{"compound": "tetragonal ordered Nb0.5Ta0.5C", "space_group": "No. 123", "method": "PW91", "volume [Å³/atom]": 11.3}
{"compound": "monoclinic In5Ga3Se5S3", "space_group": "No. 6", "system": "+3% (001) biaxial strain", "method": "PBE+D3", "volume [Å³/atom]": 28.2}
{"compound": "tetragonal Ti3Si5C8", "space_group": "No. 81", "method": "LDA", "volume [Å³/atom]": 11.1}
{"compound": "In", "space_group": "Im-3m", "method": "LDA", "volume [Å³/atom]": 24.5, "experiment": "In (I4/mmm): volume = 25.49 Å³/atom (diffraction)"}
{"compound": "MnPtNi2", "space_group": "Pmm2", "system": "-0.8% biaxial strain in the (010) plane", "method": "PBE", "volume [Å³/atom]": 12.6}
{"compound": "trigonal GeZn3O4", "space_group": "No. 156", "method": "AM05", "volume [Å³/atom]": 12.9}
{"compound": "hexagonal Ga2NP", "space_group": "No. 187", "method": "LDA", "volume [Å³/atom]": 18.8}
{"compound": "orthorhombic CuSe2", "system": "+0.8% (001) biaxial strain", "method": "PET-MAD-S 1.6 (machine-learned potential)", "volume [Å³/atom]": 19.7, "experiment": "unstrained CuSe2 (Pnnm): volume = 20.40 Å³/atom (diffraction)"}
{"compound": "hexagonal magnesium zinc boride MgZn3B", "space_group": "No. 191", "system": "P = 6 GPa", "method": "PBE", "volume [Å³/atom]": 13.7}
{"compound": "AlSb", "space_group": "F-43m", "method": "PBEsol", "volume [Å³/atom]": 29.2, "experiment": "volume = 28.86 Å³/atom (diffraction)"}
{"compound": "cubic Li2NaBi intermetallic", "space_group": "No. 225", "method": "PBE", "volume [Å³/atom]": 21.7}
{"compound": "orthorhombic GeSi2", "space_group": "No. 44", "system": "+1.6% (001) biaxial strain", "method": "GFN1-xTB (tight binding)", "volume [Å³/atom]": 23.1}
{"compound": "rock-salt LuS", "system": "-3% (110) biaxial strain", "method": "PBE+D3(BJ)", "volume [Å³/atom]": 18.0, "experiment": "unstrained LuS (Fm-3m): volume = 18.82 Å³/atom (diffraction)"}
{"compound": "cubic GaAs", "system": "-0.8% uniaxial deformation along [110]", "method": "bond-order (force field)", "volume [Å³/atom]": 22.6, "experiment": "unstrained GaAs (F-43m): volume = 22.59 Å³/atom (diffraction)"}
{"compound": "rhombohedral titanium carbide Ti8C5", "space_group": "No. 166", "method": "r2SCAN+D3(BJ)-ATM", "volume [Å³/atom]": 12.2}
{"compound": "Ti2CuAl3", "space_group": "Cm", "system": "-0.75% biaxial strain in the (010) plane", "method": "r²SCAN", "volume [Å³/atom]": 15.0}
{"compound": "hexagonal ordered MnSe0.5Te0.5", "space_group": "No. 187", "method": "PBE", "volume [Å³/atom]": 21.1}
{"compound": "rock-salt LaSe", "space_group": "Fm-3m", "system": "at 3 GPa", "method": "PBEsol", "volume [Å³/atom]": 26.3, "experiment": "LaSe (Fm-3m) at ambient pressure: volume = 27.65 Å³/atom (diffraction)"}
{"compound": "trigonal GeSb4Te7", "method": "rev-vdW-DF2", "volume [Å³/atom]": 31.6}
{"compound": "monoclinic MoFeAl6 intermetallic", "space_group": "No. 12", "system": "-2.4% (100) biaxial strain", "method": "MACE-MPA-0 (machine-learned potential)", "volume [Å³/atom]": 13.6}
{"compound": "trigonal ordered In0.375Ga0.625N", "space_group": "No. 156", "method": "PET-OMAD-S+D3(BJ) (machine-learned potential)", "volume [Å³/atom]": 12.7}
{"compound": "rhombohedral ordered Sn0.5Ge0.5Te", "space_group": "No. 166", "method": "PBE", "volume [Å³/atom]": 29.7}
{"compound": "cubic strontium titanium tin oxide Sr2TiSnO6", "space_group": "No. 225", "method": "PBEsol", "volume [Å³/atom]": 12.6}
{"compound": "Ge", "space_group": "Ia-3", "system": "+3% biaxial strain in the (110) plane", "method": "PBEsol", "volume [Å³/atom]": 21.8, "experiment": "unstrained Ge (Fd-3m): volume = 22.63 Å³/atom (298 K, diffraction)"}